First-principles data

Formula	Space group	Case	Functional	Remark	Result	expt.
Al3P2Bi	P-4m2	-	GGA-PBEsol	without LO-TO splitting	highest zone-center phonon 415 cm-1	-
MgLi2SnTe4	I-4	at 3 GPa	PET-OMAD-S (machine-learned potential)	without LO-TO splitting	highest zone-center phonon 396 cm-1	-
PdNiSi2	Pmc21	-	r²SCAN	-	density of states within about 0.2 eV of the Fermi level 0.236 states/eV per atom	-
TaAlPt3	Cmcm	-	optB88-vdW	-	density of states within about 0.2 eV of the Fermi level 0.341 states/eV per atom	-
Li2SnS3	Imm2	-	HSE	-	computed band gap 2.7 eV	Li2SnS3 (C2/c): band gap = 2.38 eV
Cd2Y	Fd-3m	-	r²SCAN	-	density 7.272 g/cm³; mean distance to the nearest neighbour 3.106 Å; lattice constant a 8.306 Å; mean distance from the Cd site to its 6 nearest neighbours 2.937 Å	-
TiTaCu	P4/nmm	-	PET-OMat-S (machine-learned potential)	without LO-TO splitting	highest zone-center phonon 245 cm-1	-
ordered NaBa0.5Sr0.5P	P-4m2	-	PET-OMAD-S (machine-learned potential)	without LO-TO splitting	highest zone-center phonon 220 cm-1	-
ScPt2Ga	I4/mmm	-	GGA-PBEsol	-	resistivity at 300 K 36 μΩ cm	-
WNbGeSi3	P4/mmm	-	MS-B86bl	-	formation energy -0.3 eV/atom	-
B3AlN3As	Amm2	at 1.5 GPa	r²SCAN	-	volume 9 Å³/atom	-
PtZnSi	P4/nmm	-	optB86b-vdW	-	formation energy -0.4 eV/atom	-
MgCd2BeS4	Pm	-	HSE06+BSE	-	refractive index at 589 nm with excitons 2.542	-
ordered Mg0.5Zn0.5Se0.25Te0.75	Cm	-	GGA-PBEsol	doubtful	static dielectric constant 10	-
Cd2PtO4	Pbam	-	GGA-PBEsol	without LO-TO splitting	highest zone-center phonon 590 cm-1	-
SrNiZn2	R3m	on the lattice of SrNiCu2	r²SCAN	-	density of states within about 0.2 eV of the Fermi level 0.501 states/eV per atom; mean Fermi velocity 5.769 10⁵ m/s	-
ordered Ga0.875Al0.125Sb	R3m	-	GGA-PBEsol	-	shear modulus (Hill average) 30.41 GPa; Young's modulus (Hill average) 76.21 GPa; elastic constant C11 96.55 GPa; elastic constant C12 31.31 GPa; elastic constant C13 26.23 GPa; elastic constant C33 102.5 GPa	-
V4GeTe8	F-43m	-	SevenNet-l3i5 (machine-learned potential)	-	shear modulus (Hill average) 15.34 GPa; Young's modulus (Hill average) 41.24 GPa; elastic constant C11 60.52 GPa; elastic constant C12 35.82 GPa; elastic constant C44 17.74 GPa; Poisson's ratio (Hill average) 0.344	-
W2Ru5Cu	Amm2	-	GGA-PBEsol	-	lowest optical phonon at the zone centre (negative if imaginary) 99.99 cm⁻¹; electron-phonon coupling constant λ 0.313; electrons' mean free path at 300 K 5.410 nm	-
TaAuCuZn	F-43m	-	r²SCAN	-	density of states within about 0.2 eV of the Fermi level 0.415 states/eV per atom; mean Fermi velocity 4.918 10⁵ m/s; Drude plasma energy (mean over directions) 4.704 eV; resistivity times mean free path, ρλ (mean over directions) 12.78 10⁻¹⁶ Ω m²	-
SrAl2Ge2O8	P-3	-	r²SCAN	-	lowest optical phonon at the zone centre (negative if imaginary) 87.31 cm⁻¹	-
CaClI	C2/m	-3% uniaxial strain along [001]	rVV10	without LO-TO splitting	highest zone-center phonon 243 cm-1	-
Ti3MoSi2	Fmm2	+1% uniaxial strain along [010]	HSE	-	density of states within about 0.2 eV of the Fermi level 0.577 states/eV per atom; energy relative to the unstrained cell 1.364 meV/atom; uniaxial stress, positive in tension 2.881 GPa	-
YScF6	Fm-3m	-	r²SCAN	doubtful	electron effective mass 2.14 m_e	-